According to hybrid DFT (HSE06), the (001) surface of rock-salt RbBr in Fm-3m (10.2 Å film) has a computed smallest direct gap of 5.331 eV. Measurements on bulk RbBr (Fm-3m) find a band gap of 7.2 eV.

According to DFT (PBE), the (001) face of K2MgH2F2 in I4/mmm, #139 (6.6 Å film) has an ionization energy of 4.21 eV.

At the DFT (PBE) level, a neutral Sn-on-Cu antisite (next to 8 Ni and 4 Sn) in Ni3AgCu2Sn2 in Cmmm, #65 (32-atom cell, from the pure elements) shows a defect formation energy of 1.00 eV.

According to BLYP, Si4GeC3 in P-43m, #215 has a density of states within about 0.4 eV of the Fermi level of 0.101 states/eV per atom.